| crystal | space group | system | method | result | observed |
|---|---|---|---|---|---|
| MnFeCo2 | P2/m | - | DFT (PBEsol) | unit-cell parameter a 2.429 Å; unit-cell edge length b 3.949 Å; cell length c 4.614 Å; theoretical density 8.688 g/cc; average nearest-neighbour interatomic distance 2.409 Å; lattice parameter β (conventional cell) 99.15 degrees | - |
| HfSiO4 | Fmmm | -1.6% uniaxial strain along [010] | DFT (r2SCAN) | unit-cell parameter a 5.577 Å; unit-cell edge length b 13.26 Å; cell length c 15.10 Å; theoretical density 3.218 g/cc; average nearest-neighbour interatomic distance 1.716 Å; shortest Hf–neighbor distance in the first coordination shell 1.906 Å | unstrained HfSiO4 (hafnon, zircon type, I41/amd): density = 6.976 g/cm³ (from X-ray cell) |
| MgCo2V2O8 | C2/m | - | PBE+U | unit-cell parameter a 10.01 Å; unit-cell edge length b 6.029 Å; cell length c 5.846 Å; lattice parameter β (conventional cell) 123.0 degrees | - |
| ordered Si0.125Ge0.875 | Cm | - | DFT (r2SCAN) | unit-cell parameter a 14.82 Å; unit-cell edge length b 3.971 Å; cell length c 6.878 Å; theoretical density 4.970 g/cc; average nearest-neighbour interatomic distance 2.427 Å; lattice parameter β (conventional cell) 117.7 degrees | - |
| RuIrSi4 | R-3m | -0.5% biaxial strain in the (0001) plane | DFT (PBE) | unit-cell parameter a 4.010 Å; cell length c 19.94 Å; theoretical density 7.276 g/cc; average nearest-neighbour interatomic distance 2.458 Å; shortest Si–neighbor distance in the first coordination shell 2.452 Å; maximum first-shell bond length around silicon 2.491 Å | - |
| NbW3C4 | Imm2 | -3% biaxial strain in the (100) plane | DFT (PBE) | unit-cell parameter a 3.015 Å; unit-cell edge length b 11.09 Å; cell length c 4.968 Å; theoretical density 13.85 g/cc; average nearest-neighbour interatomic distance 2.163 Å; shortest C–neighbor distance in the first coordination shell 2.139 Å | - |
| Sc4InN5 | R-3m | - | DFT (PBE) | unit-cell parameter a 3.231 Å; cell length c 39.28 Å; theoretical density 5.117 g/cc; average nearest-neighbour interatomic distance 2.268 Å; shortest In–neighbor distance in the first coordination shell 2.328 Å; maximum first-shell bond length around indium 2.328 Å | - |
| 51R-silicon carbide | R3m | +1.5% uniaxial strain along [0001] | DFT (r2SCAN) | unit-cell parameter a 3.075 Å; cell length c 130.3 Å; theoretical density 3.181 g/cc; average nearest-neighbour interatomic distance 1.888 Å; shortest C–neighbor distance in the first coordination shell 1.888 Å; maximum first-shell bond length around carbon 1.916 Å | unstrained SiC (51R, R3m): a = 3.08, c = 129 Å, density = 3.218 g/cm³ (300 K) |
| PtZnSeTe | P4/mmm | -1.2% uniaxial strain along [110] | DFT (r2SCAN) | unit-cell parameter a 3.849 Å; cell length c 5.454 Å; theoretical density 9.600 g/cc; average nearest-neighbour interatomic distance 2.700 Å; shortest Zn–neighbor distance in the first coordination shell 2.700 Å; maximum first-shell bond length around zinc 2.743 Å | - |
| ordered W0.5Mo0.5Te2 | P-3m1 | - | rev-vdW-DF2 | unit-cell parameter a 3.535 Å; cell length c 28.18 Å; theoretical density 8.607 g/cc; average nearest-neighbour interatomic distance 2.734 Å; shortest W–neighbor distance in the first coordination shell 2.737 Å; maximum first-shell bond length around tungsten 2.737 Å | - |
| Na3As-type K3As | P63/mmc | - | DFT (PBE) | unit-cell parameter a 5.865 Å; cell length c 10.38 Å; theoretical density 2.064 g/cc; average nearest-neighbour interatomic distance 3.400 Å | a = 5.782, c = 10.222 Å (Na3As type), density = 2.14 g/cm³ (hexagonal, calculated from crystal structure) |
| tetragonal Ba122 | I4/mmm | +1.6% uniaxial strain along [001] | DFT (PBEsol) | unit-cell parameter a 3.881 Å; cell length c 12.55 Å; theoretical density 7.007 g/cc; average nearest-neighbour interatomic distance 2.501 Å; shortest Ba–neighbor distance in the first coordination shell 3.352 Å; maximum first-shell bond length around barium 4.351 Å | unstrained BaFe2As2 (tetragonal ThCr2Si2-type, I4/mmm): a = 3.962, c = 13.017 Å (powder, 297 K, X-ray diffraction) |
| GeBiSbTe4 | R3m | -2% biaxial strain in the (0001) plane | rev-vdW-DF2 | unit-cell parameter a 4.228 Å; cell length c 42.52 Å; theoretical density 6.915 g/cc; average nearest-neighbour interatomic distance 2.990 Å; shortest Sb–neighbor distance in the first coordination shell 3.015 Å; maximum first-shell bond length around antimony 3.149 Å | - |
| ScCu2GaO4 | P-3m1 | - | DFT (PBEsol) | unit-cell parameter a 3.092 Å; cell length c 11.39 Å; theoretical density 5.383 g/cc; average nearest-neighbour interatomic distance 1.884 Å; shortest O–neighbor distance in the first coordination shell 1.820 Å; maximum first-shell bond length around oxygen 2.032 Å | - |
| Zn2GaAl3O8 | Cm | +2.4% biaxial strain in the (100) plane | DFT (PBEsol) | unit-cell parameter a 16.86 Å; unit-cell edge length b 3.165 Å; cell length c 5.481 Å; theoretical density 4.678 g/cc; average nearest-neighbour interatomic distance 1.922 Å; shortest Ga–neighbor distance in the first coordination shell 1.857 Å | - |
| In2Al2P3As | R3m | - | DFT (PBE) | unit-cell parameter a 4.092 Å; cell length c 40.07 Å; theoretical density 3.871 g/cc; average nearest-neighbour interatomic distance 2.440 Å; shortest As–neighbor distance in the first coordination shell 2.494 Å; maximum first-shell bond length around arsenic 2.666 Å | - |